When a neutral native iodine interstitial in B2 caesium iodide (periodic cell with 32 atoms) is calculated with PBE+D3(BJ), the maximum site-projected spin moment is 0.370 μB.
When the (001) surface of α-cristobalite germanium oxide (P41212) (thickness t = 9.1 Å) is calculated with HSE03, the calculated E_g (direct) is 3.286 eV. Experiment gives bulk GeO2 (rutile, P42/mnm) a band gap of 4.68 eV.
We ran r2SCAN on a sheet of Al5GaSe3S3 (remark: doubtful) and found that its m_h* (harmonic average over directions) is 2.936 m_e.
We ran r2SCAN+D3(BJ) on Al4In2Ga2Te3Se5 (Pm) and found that its average volume per atom is 28 Å³/atom.
We ran PBE on the (100) surface of TiW2 (C2/m) (thickness t = 3.9 Å) and found that its work function Φ is 3.9 eV.
We ran rVV10 on VSnTe4 (P2/m) and found that its lattice parameter a is 6.233 angstrom, its length of lattice vector b is 3.870 angstrom and its unit-cell parameter c is 7.531 angstrom.
We ran PBEsol on the (100) surface of rutile vanadium(IV) oxide (thickness t = 4.5 Å) and found that its magnetic moment is 0.3 Bohr magnetons per atom.
We ran r2SCAN on SrCu4As2 (R-3m) and found that its N(E) within ~0.4 eV of E_F is 0.200 states/eV per atom.
When ZnAl2O4 spinel (Fd-3m) is calculated with LDA, the formation energy is -3.0 eV/atom. In the lab, it shows a formation enthalpy of -2071 kJ/mol (298 K).
We ran revPBE+D3(BJ) on neutral arsenic on the gallium site (next to 2 As and 2 P) in Ga2Al3P3As2 (Cm) (30-atom supercell, elemental reference states) (remark: doubtful: it includes the strain energy of another functional's geometry) and found that its formation energy E_f is 2.2 eV.
When LuGe2NbO8 (I-4m2) is calculated with PBE, the calculated band-gap energy is 2.9 eV.
We ran SevenNet-0 (machine-learned potential) on neutral interstitial hydrogen in Ba2TiNbO6 (P4/mmm) (30-atom supercell, elemental reference states) and found that its formation energy E_f is 1.0 eV.
We ran PBE+D3(BJ) on a substitutional nitrogen impurity at the oxygen site (site 2 of 4) in CdSn5O6 (Pmm2) (with 16.7% nitrogen) (remark: doubtful: the average over energy may be far from the value at the Fermi level itself, and can even change the other way) and found that its N(E) within ~0.4 eV of E_F is 0.156 states/eV per atom.
When the (11-20) surface of Si3CGe2 (P3m1) (thickness t = 5.4 Å) is calculated with PBE (remark: doubtful: it includes the strain energy of another functional's geometry), the E_surf is 0.6 J m⁻².
We ran PET-MAD-S 1.6 (machine-learned potential) on ZnSiN2 (P3m1) (remark: without LO-TO splitting) and found that its maximum zone-center phonon frequency (no LO-TO splitting) is 1021 cm^-1.
We ran PBE on the (110) surface of zinc-blende indium(III) phosphide (thickness t = 4.2 Å) and found that its CBM depth below vacuum is 3.6 eV. When it is measured, the electron affinity is 4.4 eV ((110) face, derived from the photoelectric threshold).
When Cd2Hg3ZnSe3Te3 (Cm) is calculated with SevenNet-l3i5 (machine-learned potential), the average volume per atom is 32 Å³/atom.
When the (100) surface of LiMnAs (P4/nmm) (thickness t = 5.7 Å) is calculated with r2SCAN (remark: not the ground state), the N(E) within ~0.2 eV of E_F is 0.528 states/eV per atom, the spin polarisation of the electronic states near the Fermi level is 40.07 % and the maximum site-projected spin moment is 3.203 μB.
We ran r2SCAN on the neutral gallium vacancy in delafossite copper(I) gallium oxide (28-atom supercell, elemental reference states) and found that its formation energy E_f is 6.3 eV.
We ran PBE on a sheet of MoSeTe (P21/m) (2-layer) and found that its calculated band-gap energy is 0.0 eV.
When the (100) surface of orthorhombic nickel monogermanide (thickness t = 5.4 Å) is calculated with PBE, the work function Φ is 4.5 eV.
When PdSeS (Pca21) is calculated with PBEsol, the formation energy is -0.3 eV/atom.
We ran PBE+D3(BJ) on In4Sb3As (P-43m) and found that its formation energy is -0.1 eV/atom.
When a sheet of ZrSnSTe3 is calculated with LDA, the formation energy is -0.5 eV/atom.